NiSi (P6_3/mmc), started as wurtzite by MACE-MPA-0 (machine-learned potential) -> formation energy -0.05 eV/atom [observed: NiSi (Pnma): formation enthalpy = -20.6 kcal/mol (298 K)]
GaAl2Sb3 (P3m1) by HSE06@PBE -> calculated smallest direct gap 1.126 eV
orthorhombic NiGe (Pnma), -0.8% biaxial strain in the (100) plane by DFT (PBEsol) -> volume 13.0 Å³/atom [observed: unstrained NiGe (Pnma): volume = 13.40 Å³/atom (diffraction)]
Mg2Zn3S4Se (R3m) by rev-vdW-DF2 -> volume 22.0 Å³/atom
TiCrN2 (P4/mmm), on the lattice of TiMoN2 by DFT (PBE) -> density of states within about 0.2 eV of the Fermi level 0.370 states/eV per atom, mean Fermi velocity 5.195 10⁵ m/s, spin polarisation near the Fermi level -11.83 %, largest spin moment on one atom 2.447 μB
TiAs (Fm-3m), -3% biaxial strain in the (001) plane by PET-OMat-S (machine-learned potential) -> lowest optical phonon at the zone centre (negative if imaginary) 232.0 cm⁻¹
CsCl-type RuGa by DFT (PBE) -> volume 13.9 Å³/atom [observed: volume = 13.64 Å³/atom (diffraction)]
GaAlN2 (Pmc2_1) by r2SCAN meta-GGA -> calculated band gap 3.61 eV
SnGeO4 (Cmmm), +1.6% uniaxial strain along [100] by rev-vdW-DF2 -> volume 11.4 Å³/atom
LaYGeI2, two-dimensional crystal by PW91+SOC (remark: doubtful: the gap is so narrow that the bands may be inverted) -> electron effective mass 0.25 m_e
SrZrO3 (P4/mbm) by rigid-ion Morse (force field) -> energy relative to the Pm-3m structure -14.67 meV/atom
GaLuO3 (Imm2) by AM05 (remark: doubtful) -> hole mass (harmonic mean over directions) 1.601 m_e
Cu2HgSnO4 (I-42m) by DFT (PBEsol) -> calculated band gap 0.00 eV
In2GeSiO7 (Cm), +2% biaxial strain in the (010) plane, other dimensions held by r2SCAN meta-GGA -> calculated band gap 2.84 eV
Ba3ZrTi2O9 (Pmm2) by DFT (PBEsol) -> calculated band gap 2.15 eV
rocksalt SnSe (Fm-3m), +2.4% biaxial strain in the (110) plane by DFT-LDA -> volume 26.3 Å³/atom [observed: unstrained SnSe (Fm-3m): volume = 27.27 Å³/atom (diffraction)]
rock-salt SrS (Fm-3m) by TASK -> hole mass (harmonic mean over directions) 0.659 m_e
ZrPtS4 (P2/m), +0.75% biaxial strain in the (100) plane by r2SCAN meta-GGA -> electron effective mass 0.46 m_e
CoAg (P-6m2) by PET-OMat-S (machine-learned potential) -> elastic constant C44 32.17 GPa
GaAlPSb (R3m) by DFT (PBEsol) -> volume 24.3 Å³/atom
MnCoPdNi (Pmm2), -1% biaxial strain in the (001) plane by DFT (PBE) -> magnetic moment 1.59 μB/atom
Ge2Sb2Se5 (Cm), +0.8% biaxial strain in the (010) plane by MACE-MPA-0 (machine-learned potential) -> energy relative to the unstrained cell 7.844 meV/atom, mean in-plane stress, positive in tension 0.755 GPa
MnZn (Pm-3m) by DFT (PBE) (remark: not the ground state) -> volume 13.4 Å³/atom [observed: volume = 14.47 Å³/atom (diffraction)]
GaScN2 (P3m1) by MACE-MPA-0 (machine-learned potential) -> volume 13.1 Å³/atom